[DFT-PBEsol] Hf4TiN4 (I4/m): volume = 12.2 Å³ per atom
[hybrid DFT (HSE06)] tetragonal hafnium(IV) oxide: volume = 11.1 Å³ per atom [measured: HfO2 (P21/c): volume = 11.53 Å³/atom (diffraction)]
[DFT (r2SCAN)] Pd6Te (R-3m): volume = 15.9 Å³ per atom
[DFT (r2SCAN)] LaIrO4 (lanthanum iridium oxide) (#14): volume = 13.3 Å³ per atom